| Crystal | Symmetry | System | Method | Remark | Result | measured |
|---|---|---|---|---|---|---|
| tetragonal perovskite PbTiO3 | - | uniaxial strain ∥ [100]: -1.5% | r²SCAN | - | calculated E_g (direct) 3.173 eV | - |
| Cu3AsP2Cl2 | Fmm2, No. 42 | - | GGA-PBE | - | average volume per atom 20.8 Å³/atom | - |
| calcite-type GaBO3 | - | +3% biaxial strain parallel to (10-10) | PET-MAD-S 1.6 (machine-learned potential) | - | average volume per atom 9.0 Å³/atom | unstrained GaBO3 (R-3c): volume 8.53 Å³/atom (100 K, diffraction) |
| Au2GaAlS4 | I-4, No. 82 | at a pressure of 4.5 GPa | HSE06@PBE | - | calculated bandgap energy 1.40 eV | - |
| InGa3O6 | R3 | - | PBE0@PBE | - | calculated bandgap energy 4.51 eV | (In0.25Ga0.75)2O3 (alloy): band gap 4.55 eV (film) |
| InAl5P2As4 | Pmm2, No. 25 | - | r²SCAN | - | m_e* 0.31 m₀ | - |
| TaRu3O8 | Cmmm, No. 65 | - | GFN1-xTB (tight binding) | doubtful: it relaxed to a cell whose proportions differ from the given one's by over 8% | bulk modulus K 157 GPa | - |
| Li2TaNbO6 | R3, No. 146 | -0.5% biaxial strain parallel to (0001) | GGA-PBEsol | - | m_h* (harmonic average over directions) 1.742 m₀; E_strain 0.732 meV atom⁻¹; mean in-plane normal stress in the tension-positive convention -1.669 GPa | - |
| YScO3 | R-3 | - | r²SCAN | - | average volume per atom 13.1 Å³/atom | - |
| YNbSe2Te2 | P-6m2 | at 6 GPa | rev-vdW-DF2 | - | D(E) averaged from about 0.2 eV below to about 0.2 eV above E_F 0.995 states/eV per atom | - |
| paraelectric SbSI | - | - | r2SCAN+D3(BJ) | doubtful: the result may have an error that comes from the set-up or the analysis | m_e* 0.37 m₀ | - |
| TaWAl | P-6m2, No. 187 | - | PET-OMat-S (machine-learned potential) | - | average volume per atom 17.0 Å³/atom | - |
| ZnIn2O4 | - | two-dimensional structure | GGA-PBEsol | doubtful | E_vac − E_F 6.40 eV | - |
| Hf2Ti2C3N | R-3m, No. 166 | uniaxial strain ∥ [0001]: -3% | GGA-PBE | - | average volume per atom 11.0 Å³/atom | - |
| rock salt RbBr | Fm-3m, No. 225 | +2% biaxial strain parallel to (001) | GGA-PBE | - | lowest ω_opt(Γ) (< 0 if imaginary) 63.59 1/cm; direction-averaged optical dielectric constant 2.421; static refractive index n(0) averaged over directions 1.556; optical birefringence (extraordinary minus ordinary) 0.007 | unstrained RbBr (Fm-3m): electronic permittivity 2.33, refractive index 1.553 (single crystal, at 589 nm, 298 K) |
| Hf3NbO8 | P2/m, No. 10 | - | GGA-PBE | doubtful | D(E) averaged from about 0.4 eV below to about 0.4 eV above E_F 0.254 states/eV per atom | - |
| Ti3Ta3Al2C4 | P-3m1 | -1.6% biaxial strain in the (11-20) plane | GGA-PBEsol | - | calculated bandgap energy 0.00 eV | - |
| cubic GeTe | - | - | MACE-MPA-0 (machine-learned potential) | - | VRH shear modulus G 32.26 GPa; isotropic Young's modulus in the Voigt–Reuss–Hill (VRH) scheme 79.39 GPa; elastic modulus C11 143.2 GPa; elastic modulus C12 2.02 GPa; elastic modulus C44 17.91 GPa; Poisson's ratio (Voigt–Reuss–Hill average) 0.231 | GeTe (R3m): shear modulus 23.4 GPa (ultrasonic pulse-echo time of flight), Poisson's ratio 0.27 (resonant ultrasound spectroscopy at room temperature); GeTe (rhombohedral, R3m): Young's modulus 58.5 GPa (ceramic, 300 K, derived from ultrasonic sound velocities) |
| GeSi2N4 | Pm, No. 6 | - | GFN1-xTB (tight binding) | - | m_h* (harmonic average over directions) 1.974 m₀ | - |
| Pt2Pd3RuSi3 | Pm, No. 6 | uniaxial strain ∥ [100]: -2.25% | PET-OMat-S (machine-learned potential) | - | average volume per atom 14.6 Å³/atom | - |
| ScZnAlO4 | R3m, No. 160 | - | GGA-PBEsol | - | elastic modulus C33 301.7 GPa; elastic modulus C44 62.81 GPa | - |
| LaScO3 | P3m1, No. 156 | at a pressure of 3 GPa | HSE | - | calculated bandgap energy 5.14 eV | LaScO3 (Pnma) at ambient pressure: band gap 6.0 eV (onset of optical conductivity) |
| Ca2AuGaO4 | P4/mmm, No. 123 | - | DFT-LDA | doubtful: it includes the strain energy of another functional's geometry | formation energy -1.93 eV atom⁻¹ | - |
| Zn2SSe | P3m1, No. 156 | uniaxial strain ∥ [0001]: -1.5% | GGA-PBEsol | - | lowest ω_opt(Γ) (< 0 if imaginary) 54.87 1/cm | - |
| cubic BaZrO3 | Pm-3m | +1.2% biaxial strain in the (110) plane | rigid-ion Morse (force field) | without LO-TO splitting | highest phonon wavenumber at q = 0 (without LO–TO splitting) 807 1/cm | unstrained BaZrO3 (cubic perovskite, Pm-3m): highest zone-centre phonon 520 cm⁻¹ (ceramic, IR spectroscopy) |
| Hf2SnSiO8 | I-4m2, No. 119 | - | r²SCAN | - | cell length a 6.679 Å; lattice parameter c 6.377 Å; calculated density 7.376 g cm⁻³; ⟨d_NN⟩ 1.834 Å; minimum distance from Sn to its nearest neighbors 1.912 Å; longest Sn–neighbour distance in the first coordination sphere 1.912 Å | - |
| Cu2SSe | P3m1, No. 156 | - | MACE-MPA-0 (machine-learned potential) | - | average volume per atom 19.6 Å³/atom | - |
| HfSe2 | Fm-3m, No. 225 | - | GGA-PBEsol | - | D(E) averaged from about 0.2 eV below to about 0.2 eV above E_F 0.286 states/eV per atom; Fermi velocity averaged over the Fermi surface 5.534 10⁵ m/s | - |
| InGa7Se7S | P3m1, No. 156 | uniaxial strain ∥ [11-20]: +2% | PBE0@PBE | - | calculated E_g (direct) 1.918 eV | - |
| VCuI2F | P2/m, No. 10 | - | GGA-PBEsol | - | average volume per atom 22.9 Å³/atom | - |
| LuBiAl2O6 | R3, No. 146 | +2.4% biaxial strain parallel to (0001) | SevenNet-0 (machine-learned potential) | - | average volume per atom 11.1 Å³/atom | - |
| zinc blende ZnS | F-43m, No. 216 | -1.2% biaxial strain parallel to (001) | PET-OMat-S (machine-learned potential) | - | lowest ω_opt(Γ) (< 0 if imaginary) 263.9 1/cm | - |